When trigonal trimagnesium diarsenide (-1% biaxial strain in the (10-10) plane) is calculated with DFT-PBEsol, the volume per atom is 21 Å^3/atom. Measurements on unstrained Mg3As2 (Pn-3m) find a volume of 22.70 Å³/atom (diffraction).

We ran DFT-PBEsol on CoFe (R3̄m) and found that its volume per atom is 11 Å^3/atom. Measurements on CoFe (Pm-3m) find a volume of 11.66 Å³/atom (diffraction).